Calculations on Au3Ga3Se5Te (Cm, No. 8) with PBE+D3(BJ) yield a mean distance d_avg of the 4 nearest atoms from the Au site of 2.552 Å.
Calculations on HfSiC2 (R3m, No. 160) with PBE yield a formation energy of -0.05 eV/atom.
Calculations on Bi2InSbTe6 (R3m, No. 160) (biaxially strained by +2.4% in the (0001) plane, cell otherwise fixed) with PBE+D3(BJ) yield a ⟨dNN⟩ of 3.072 Å, a shortest bond length from Te to its first coordination sphere of 2.944 Å and a distance from tellurium to the furthest atom in its first coordination sphere of 3.272 Å.
With PBEsol, we obtain for InBGaAl2N5 (R3m) a V/N of 10.7 Å³ per atom.
With MACE-MPA-0 (machine-learned potential), we obtain for Y2In3N5 (R-3m) a lowest optical-branch frequency at the BZ center (negative for an imaginary mode) of 58.44 cm⁻¹.
With LDA, we obtain for BST 50/50 (BaSrTi2O6) (Fm-3m, No. 225) (+2.4% biaxial strain parallel to (110)) a strain energy Es of 15.88 meV per atom and a direction-averaged in-plane stress σip (positive for tension) of 8.859 GPa.
Calculations on GST225 (Ge2Sb2Te5) (Cm, No. 8) (+1% biaxial strain parallel to (001)) with CHGNet 0.3.0 (machine-learned potential) yield a V/N of 31.5 Å³ per atom.
Calculations on MgSnAs2 (R3m, No. 160) (+1.5% [11-20] uniaxial strain) with PBEsol yield a V/N of 27.7 Å³ per atom.
Calculations on Fe2NiCu2 (Immm) with PBEsol yield a formation energy of 0.10 eV/atom.
Calculations on Fe2Pt3Mn3 (P4mm, No. 99) with MACE-MPA-0 (machine-learned potential) yield a formation energy of -0.10 eV/atom.
Calculations on Ge4S2SeTe (Pm, No. 6) (+2% biaxial strain parallel to (001)) with rSCAN yield a calculated band gap of 0.91 eV.
As measured, InGaO3 (P63/mmc) has a volume of 11.42 Å³/atom (diffraction). Calculations on monoclinic InGaO3 (C2/m) with PET-OMAD-S (machine-learned potential) yield a V/N of 12.4 Å³ per atom.
With PBE, we obtain for HfCoGe2Si2 (R3m, No. 160) (-3% biaxial strain parallel to (11-20)) a calculated band gap of 0.00 eV.
Measurements on unstrained PdSb (NiAs type, P63/mmc) find a = 4.078, c = 5.593 Å (298 K). Measurements on unstrained PdSb (sudburyite, P63/mmc) find a density of 9.41 g/cm³ (X-ray density). Calculations on sudburyite (palladium monoantimonide) (P6_3/mmc, No. 194) (+3% biaxial strain parallel to (10-10)) with PBE yield a c-axis lattice parameter of 5.862 Å, a ρ of 8.794 g/cm³, a ⟨dNN⟩ of 2.780 Å, a shortest bond length from Sb to its first coordination sphere of 2.780 Å, a distance from antimony to the furthest atom in its first coordination sphere of 2.805 Å and a strain component in the direction normal to (10-10) of -3.706 %.
With SevenNet-l3i5 (machine-learned potential), we obtain for KCaZrTaO6 (F-43m, No. 216) (under an applied pressure of 4 GPa) a V/N of 13.5 Å³ per atom.
With MACE-MPA-0 (machine-learned potential), we obtain for PbCd3Se2Te2 (Cm, No. 8) a Voigt–Reuss–Hill shear modulus of 5.37 GPa, a Hill-averaged Young's modulus of 14.55 GPa, a Voigt-Reuss-Hill Poisson ratio ν_VRH of 0.354, a longitudinal sound speed in the polycrystalline material of 2.050 km s⁻¹, a speed of sound (shear waves, polycrystal) of 0.973 km s⁻¹ and a Debye temperature derived from elastic moduli of 99.60 K.